Simulation summary

At the r2SCAN+rVV10 level, KNbSe2 in R3m shows a cell volume per atom of 22.6 Å^3/atom. Measurements on KNbSe2 (P63/mmc) find a volume of 22.34 Å³/atom (diffraction).
According to r2SCAN meta-GGA, orthorhombic KWO3 in Cmcm has a ρ_calc of 6.62 g/cm^3, a ΔE vs. competing phases of 138 meV per atom, an E_coh of 5.66 eV/atom and a total density of states (TDOS) at E_F of 0.16 per eV per atom.
According to r2SCAN+rVV10, tetragonal Ba5As3O in I4/mcm has a bulk modulus B of 34 GPa.
At the HSE06 hybrid DFT level, NaGeSiN3 in Cc shows a calculated E_g of 4.94 eV.
According to r2SCAN meta-GGA, the (0001) surface of Sr5O(PO4)3 in P63/m (on: anion) has an energy of adsorption E_ad of H bound to an anion of -2.81 eV.
At the r2SCAN+rVV10 level, orthorhombic Ba2HoInSe5 in Cmc21 shows an enthalpy of formation of -1.93 eV/atom.
According to r2SCAN+rVV10, orthorhombic Ba2Ga2Se5 in Pbca has a cell volume per atom of 28.7 Å^3/atom.
At the r2SCAN meta-GGA level, orthorhombic ZnAl4As4Te in Cmc21 shows an enthalpy of formation of -0.58 eV/atom.